crystal & symmetry & system & theory & remark & net magnetization [Bohr magnetons per atom] & experimental value \\
\hline
NiZrF$_{6}$ & R$\bar{3}$m & fixed PdZrF$_{6}$ cell & HSE & - & 0.25 & - \\
Sc$_{2}$Mn$_{3}$Ir & R$\bar{3}$m & - & LDA & doubtful & 0.00 & - \\
CsNaMoCl$_{6}$ & P312 & (0001) plane strained biaxially by -2.4% & GGA-PBEsol & - & 0.22 & - \\
FeCoNiPt & Pmmm & - & GGA-PBEsol & - & 1.39 & FeCoNiPt (alloy, Fm-3m): saturation moment per atom = 1.452 μB (50 K, isothermal magnetization) \\
MnRu & P4/mmm & - & OFR2 & - & 0.00 & - \\
PbFe$_{2}$I$_{6}$ & C2/m & - & B3LYP & - & 0.89 & - \\
Pt$_{2}$FePd$_{5}$ & I4/mmm & - & mBEEF & - & 0.74 & - \\
Ni$_{2}$PdIn & P4/mmm & - & SCAN & - & 0.22 & - \\